Computed values

MoNbN (Pmn2₁)
functional: DFT (r2SCAN)
V/N: 12.8 A^3/atom

TaHf₃CN₃ (Pmmm)
functional: MACE-MPA-0 (machine-learned potential)
formation energy from the elements: -1.44 eV atom⁻¹

hcp Au (P6₃/mmc), uniaxial strain ∥ [11-20]: -1%
functional: HSE12s
remark: doubtful: the k-mesh, or the interpolation on it, may be too coarse; without LO-TO splitting
maximum zone-center phonon frequency (no LO-TO splitting): 141 1/cm

Pb₂CaTe₃ (Immm)
functional: DFT (r2SCAN)
conduction-band effective mass: 0.17 mₑ

Nb₃TiC₂N₂ (I4/mmm)
functional: DFT (r2SCAN)
V/N: 10.7 A^3/atom

InZnAsSe (R3m)
functional: PBEsol+D3
calculated minimum vertical band gap: 0.295 eV

K2NaAuF6 (Fm-3m)
functional: MS1
remark: doubtful: a missing or small moment may come from starting with too little spin, or none
calculated band gap: 0.00 eV

FePdAl2 (P4/mmm)
functional: DFT (r2SCAN)
unit cell dimension a: 2.937 Å
unit cell dimension c: 5.893 Å
volumetric mass density: 7.065 g/cm3
average distance from each atom to its closest neighbor: 2.503 Å

BeCdO2 (I-42d), at 12 GPa
functional: GW (G0W0@r²SCAN)
calculated minimum vertical band gap: 3.454 eV

PbHgCs₂S₄ (C2)
functional: DFT (r2SCAN)
calculated band gap: 1.53 eV

NiAs-type NbS, (10-10)-plane biaxial strain: +1.5%
functional: DFT (LDA)
remark: without LO-TO splitting
maximum zone-center phonon frequency (no LO-TO splitting): 389 1/cm

AuAlBa₂ (P3m1)
functional: WC
electronic density of states near the Fermi level (within about 0.2 eV): 0.987 states/eV per atom
Fermi velocity averaged over the Fermi surface: 2.841 10⁵ m/s

CdPb₄S₄Se (R3m)
functional: hybrid DFT (HSE06)
calculated band gap: 1.00 eV

Pd4InGaAl4 (C2/m)
functional: DFT (LDA)
electronic density of states near the Fermi level (within about 0.2 eV): 0.262 states/eV per atom

CuHg2AlSe4 (I-42m)
functional: hybrid DFT (HSE06)
calculated minimum vertical band gap: 0.903 eV
hole effective mass m_h* harmonically averaged over directions: 0.208 mₑ

BaRhO6I (P312)
functional: MACE-MPA-0+D3(BJ) (machine-learned potential)
V/N: 15.6 A^3/atom

AlVO4 (Fd-3m)
functional: PBEsol+U
V/N: 11.0 A^3/atom

LaRbS₂ (R3m)
functional: rSCAN
formation energy from the elements: -2.14 eV atom⁻¹

AgAlS2 (R-3m)
functional: hybrid DFT (HSE06)
calculated band gap: 2.68 eV
measured: AgAlS2 (chalcopyrite, I-42d): band gap 3.13 eV

Heusler Co₂MnSi, (001)-plane biaxial strain: +0.5%
functional: DFT (PBEsol)
magnetic moment: 1.25 Bohr magnetons per atom
measured: unstrained Co2MnSi (L2_1 full Heusler, Fm-3m): saturation moment per atom 1.275 μB

InAuPd (Imma)
functional: DFT (PBEsol)
V/N: 20.3 A^3/atom

ScInSe2 (R-3m)
functional: DFT (r2SCAN)
hole effective mass m_h* harmonically averaged over directions: 0.207 mₑ
Voigt–Reuss–Hill shear modulus: 26.63 GPa
polycrystalline Young's modulus (Hill): 66.83 GPa
elastic constant C11: 84.60 GPa
elastic constant C12: 23.13 GPa

CdCs₂SeS (Ima2)
functional: hybrid DFT (HSE06)
volumetric mass density: 4.343 g/cm3
average distance from each atom to its closest neighbor: 3.021 Å
unit cell dimension a: 6.919 Å
b: 7.586 Å
unit cell dimension c: 14.26 Å
average bond length from S to its 2 closest atoms: 2.580 Å

MgZnS2 (Cm)
functional: HSEsol
V/N: 20.8 A^3/atom